Calculated properties

compound & symmetry & system & method & remark & result & measured \\
\hline
Rh$_{3}$Co$_{4}$Ti & Pmm2 & on the lattice of Rh3Co4Ni & r²SCAN & doubtful & net magnetization 0.87 μ_B/atom & - \\
BaFeS$_{2}$O$_{8}$ & P$\bar{3}$m1 & -0.75% uniaxial strain along [0001] & r2SCAN+rVV10 & - & net magnetization 0.33 μ_B/atom & - \\
MnCo7 & Fm-3m & - & MGGAC & - & calculated band gap 0.00 eV & - \\
Fe2Rh2Pd3 & R3m & - & GGA-PBEsol & - & mass per unit volume 11.19 g/cm³; mean NN distance 2.583 Å; a-axis lattice constant 2.684 Å; lattice parameter c 45.43 Å; mean distance d$_{avg}$ of the 12 nearest atoms from the Rh site 2.672 Å & - \\
KVWO6 & Ima2 & - & PBE+U & - & cell volume per atom 14.9 Å3/atom & - \\
Pb$_{4}$SrTe$_{5}$ & R$\bar{3}$m & +0.8% biaxial strain in the (0001) plane & GGA-PBEsol & - & calculated smallest valence-to-conduction band gap at the same k-point 0.883 eV & - \\
Hf$_{8}$NiCo$_{3}$ & P4/mmm & +2.25% biaxial strain in the (001) plane & PET-OMat-S (machine-learned potential) & - & elastic strain energy 9.804 meV per atom; average in-plane normal stress (+ tensile, − compressive) 4.064 GPa & - \\
AgCuCl$_{6}$ & R$\bar{3}$ & - & LDA & doubtful: it relaxed to a cell whose proportions differ from the given one's by over 8% & formation energy -0.41 eV atom⁻¹ & - \\
bcc Y & - & at 2 GPa & GGA-PBEsol & - & cell volume per atom 29.9 Å3/atom & Y (P63/mmc) at ambient pressure: volume 33.18 Å³/atom (diffraction) \\
Ti3VC3N & R3m & - & PET-MAD-S 1.6 (machine-learned potential) & - & Hill-averaged shear modulus G$_{H}$ 167.9 GPa; Hill-averaged Young's modulus 411.8 GPa; Poisson's ratio (Voigt–Reuss–Hill average) 0.226; polycrystalline longitudinal sound velocity 9.534 km s⁻¹; shear sound speed (polycrystalline) 5.671 km s⁻¹; Debye temperature Θ$_{D}$ from the average sound velocity 875.9 K & - \\
In2AlN2As & P3m1 & - & GAM & - & cell volume per atom 18.5 Å3/atom & - \\
VMn$_{2}$ & Fd$\bar{3}$m & - & r²SCAN & - & mass per unit volume 7.702 g/cm³; mean NN distance 2.438 Å; a-axis lattice constant 6.522 Å; mean distance d$_{avg}$ of the 16 nearest atoms from the V site 2.734 Å & - \\
Ba$_{2}$Au$_{2}$Zn & C2/m & +1.6% biaxial strain in the (001) plane & r²SCAN & - & a-axis lattice constant 12.35 Å; cell parameter along the b axis 4.644 Å; lattice parameter c 12.08 Å; mass per unit volume 7.902 g/cm³; mean NN distance 2.949 Å; d$_{min}$(Ba–first shell) 3.313 Å & - \\
CaNiO$_{2}$ & P4/mmm & at 4 GPa & AM05 & - & net magnetization 0.13 μ_B/atom & - \\
WCo4Ti5 & P4/mmm & - & r²SCAN & doubtful: the cells may be in different spin or electronic states, so their differences needn't come from the stated change & formation energy -0.22 eV atom⁻¹ & - \\
Zr$_{2}$TiGe$_{2}$ & P4/mbm & - & OFR2 & - & cell volume per atom 18.1 Å3/atom & - \\